Measurements on Eu1 Ge3 Pt1 (I4mm) find a saturation moment per atom of 1.3 μB (BaNiSn3-type tetragonal, single crystal, in a saturating field, 1.85 K, magnetisation). With PBEsol+SOC, we obtain for Eu1 Ge3 Pt1 (space group I4mm, no. 107) a net moment of 1.3 μB per atom.
Calculations on a slab cut parallel to the (0001) plane of elemental iron (ca. 8 Å thick, outermost iron exchanged for indium) with r2SCAN yield a net moment of 1.3 μB per atom.